Computed values

Cd2SnO4 in Pbam, +2.4% biaxial strain in the (100) plane by hybrid DFT (HSE06) → unit-cell edge length a 5.464 angstrom, unit-cell parameter b 10.21 angstrom, unit cell dimension c 3.271 angstrom, density 7.416 g/cc, avg. NN distance rNN 2.122 angstrom, min. Cd–1NN distance 2.228 angstrom [observed: Cd2SnO4 (Pbam): a = 5.546, b = 9.888, c = 3.193 Å (diffraction, on the paper's own axes)]
ordered Hf0.5Ti0.5SiO4 in C222 by DFT (r2SCAN) → unit-cell edge length a 5.166 angstrom, unit-cell parameter b 9.538 angstrom, unit cell dimension c 5.172 angstrom, density 5.350 g/cc, avg. NN distance rNN 1.811 angstrom, min. Hf–1NN distance 1.994 angstrom